DFT results

molybdenum disulfide, Fe-on-Mo substitution in a sheet, site fraction 1/12 by PBEsol => length of lattice vector a 3.136 angstrom, vertical distance between the top and bottom atoms 3.134 angstrom, average distance from the dopant site to its 6 nearest neighbors 2.267 angstrom, per-atom area change ΔA/A0 -0.326 %
Al3AsSb2 (I-4m2) by PET-OMat-S (machine-learned potential) => average volume per atom 27.9 Å³ per atom
Mo2SeTe3 (P3m1), Sb-on-Te substitution (site 6 of 6), site fraction 1/18 by r²SCAN (remark: doubtful: the moment doesn't fit the electron count, so bands are partly filled on this k-mesh) => net spin magnetic moment per cell 0.618 μ_B, highest spin magnetic moment among all atomic sites 0.062 μ_B
WTiO4 (I-4m2), (100) surface, film 3.9 angstroms in thickness by WC => near-Fermi-level density of states (DOS, window half-width ≈ 0.2 eV) 0.482 states/eV per atom
PtNiGeSi (P21) by PBEsol (remark: doubtful: it includes the strain energy of another functional's geometry) => E_form -0.37 eV atom⁻¹
full-Heusler Co2ZrGa (Fm-3m) by PBEsol => magnetic moment per atom 0.25 Bohr magnetons per atom
InGaN2, (11-20) film, about 8 Å thick (on the ordered crystal's own axes), with Sc for the outermost In by PW91 => ionization potential (IP) 4.17 eV
Ta3CN2 (Amm2), (010) surface, film 13.8 angstroms in thickness by PBE => surface energy per unit area 3.04 J m⁻²
WV3S4Te4 (P3m1), I-on-Te substitution (site 3 of 4), doped with 6.25% iodine by rVV10 => near-Fermi-level density of states (DOS, window half-width ≈ 0.4 eV) 0.530 states/eV per atom, spin polarization near EF -27.10 %, net spin magnetic moment per cell 10.23 μ_B, highest spin magnetic moment among all atomic sites 0.810 μ_B
Hf7ZrC8 (C2/m), N-on-C substitution (site 3 of 5), doped with 6.25% nitrogen by PBE => near-Fermi-level density of states (DOS, window half-width ≈ 0.4 eV) 0.141 states/eV per atom
cadmium telluride, (110) surface, film 13.8 angstroms in thickness by revPBE+D3 => electron affinity 3.74 eV; vs expt.: CdTe (F-43m): electron affinity = 4.28 eV
B2 NiAl (Pm-3m), (110) surface, 14.2 Å film by EAM (force field) => surface energy per unit area 1.89 J m⁻²
GeSb2Se2Te2 (R3m) by rev-vdW-DF2 (remark: doubtful: it includes the strain energy of another functional's geometry) => E_form -0.17 eV atom⁻¹
La4BiSb (I4mm), neutral vacancy on the Sb sublattice, 30-atom supercell, elemental reference states by PET-OMat-S (machine-learned potential) => formation enthalpy 4.10 eV
CdHgZnS3 (P3m1), neutral Cd antisite on the Hg site, supercell size: 24 atoms by PBE => theoretical widest band gap in the vicinity of the Fermi level 0.634 eV, theoretical E_LUMO − E_HOMO 0.634 eV
beta-germanium nitride (P63/m) by PBE (remark: doubtful: it includes the strain energy of another functional's geometry) => E_form 0.03 eV atom⁻¹; vs expt.: Ge3N4 (phase not stated): formation enthalpy = -15.7 kcal/mol (298 K)
MnCoPdNi (Pmm2), (110) surface, 4.2 Å film by PBE => magnetic moment per atom 1.67 Bohr magnetons per atom
VGeH (P-6m2) by PBEsol => near-Fermi-level density of states (DOS, window half-width ≈ 0.4 eV) 0.427 states/eV per atom
In4As3P (P-43m) by r²SCAN => average volume per atom 27.8 Å³ per atom
aluminum antimonide, (110) surface, film 6.6 angstroms in thickness by SevenNet-0 (machine-learned potential) => surface energy per unit area 0.42 J m⁻²
YSc4N5 (I4/m), (110) surface, film 15.3 angstroms in thickness by LAK (remark: doubtful: it includes the strain energy of another functional's geometry) => surface energy per unit area 1.99 J m⁻²
ZrTi2N3 (P-3m1), Bi-on-Zr substitution, site fraction 1/4 by MACE-MPA-0 (machine-learned potential) => ΔE_sub 7.54 eV
SnSi3O8 (P2/m) by PBE => mean nearest-neighbour (NN) distance of silicon for a coordination number of 6 1.823 angstrom
indium antimonide, (110) surface, film 13.7 angstroms in thickness by r²SCAN => ionization potential (IP) 4.72 eV; vs expt.: ionisation energy = 4.77 eV (single crystal, (110) face, photoelectric threshold)